formula & space group & case & method & remark & volume per atom [Å³/atom] & observed \\
\hline
Pb₃Sn₂Si₃ & No. 38 & -0.75% biaxial strain in the (001) plane & PET-MAD-S 1.6 (machine-learned potential) & - & 31 & - \\
C₁₀H₆O₆ & No. 15 & - & r2SCAN+D3(BJ) & doubtful: two programs disagree under rVV10 & 10 & volume 10.47 Å³/atom (296 K, diffraction) \\
AlZn₂AgSc₄ & No. 5 & - & PET-MAD-S 1.6 (machine-learned potential) & - & 19 & - \\
Pd₂Fe₇ & No. 164 & - & SevenNet-l3i5 (machine-learned potential) & - & 13 & - \\
YRuPO & P4/nmm & +0.5% biaxial strain in the (001) plane & PBEsol & - & 15 & - \\
Pd₂PtFeMn₂ & No. 99 & +1.5% uniaxial strain along [110] & MACE-MPA-0 (machine-learned potential) & not the ground state & 15 & - \\
BiSc₇O₄Te₈ & No. 107 & - & r2SCAN & - & 24 & - \\
CdHg3Te4 & R3m & - & PBEsol & - & 35 & - \\
TaTi₅ & No. 189 & -2.4% uniaxial strain along [0001] & HSE06 & - & 17 & - \\
BiInRb₂Br₆ & No. 146 & - & HSE06 & - & 41 & - \\
NbTiZrSb & No. 139 & - & HSE06 & - & 19 & - \\
GaU & No. 187 & - & HSE06 & doubtful & 19 & GaU (Cmcm): volume 21.03 Å³/atom (diffraction) \\
Cr₅CsS₈ & No. 12 & at 0.5 GPa & PET-OMat-S (machine-learned potential) & - & 19 & Cr5CsS8 (C2/m) at ambient pressure: volume 18.73 Å³/atom (diffraction) \\
Ag₂S₃ & No. 166 & - & r2SCAN+D3(BJ) & - & 18 & - \\
Cu₅Pt & No. 10 & - & EAM (force field) & - & 12 & - \\
ZnSn₂CaO₄ & No. 44 & - & HSE06+D3 & - & 17 & - \\
Ag₃Nb₄ & No. 191 & - & PET-MAD-S 1.6 (machine-learned potential) & - & 18 & - \\
Hg₂PtPd₂O₈ & No. 12 & - & PBEsol & - & 13 & - \\
CdMgCa₄P₂As₂ & No. 8 & +1% biaxial strain in the (001) plane & HSE06 & - & 25 & - \\
CuPdZr₂ & No. 123 & -1% uniaxial strain along [110] & BEEF-vdW & - & 18 & - \\
Sn₂Mg₄STe₅ & No. 156 & - & r2SCAN & - & 27 & - \\
GaHgZnV & No. 51 & - & PBEsol & - & 15 & - \\
Nb₂Ta₂CN & No. 156 & - & r2SCAN & - & 14 & - \\
C₆H₆AlIO₂ & No. 2 & at 0.5 GPa & r2SCAN+D3(BJ) & - & 12 & - \\
AlY₃Te₆ & No. 148 & at 2 GPa & HSE06 & - & 31 & - \\
Al₅PSb₄ & No. 82 & at 3 GPa & HSE06 & - & 26 & - \\
Ge₂Bi₂S₅ & No. 164 & +1.2% biaxial strain in the (0001) plane & r2SCAN+rVV10 & - & 23 & - \\
NiLaCd₂ & No. 63 & +1.5% uniaxial strain along [010] & PBEsol & - & 21 & - \\
Pb₃Ge₂Sn & No. 119 & - & PBEsol & - & 34 & - \\
SrPtCuGa2 & P4/nmm & - & PBEsol & - & 19 & - \\
Ni₂Si & No. 62 & - & r2SCAN+rVV10 & - & 11 & volume 10.92 Å³/atom (diffraction) \\
Zr4S5Se2Te & P3m1 & - & rev-vdW-DF2 & - & 24 & - \\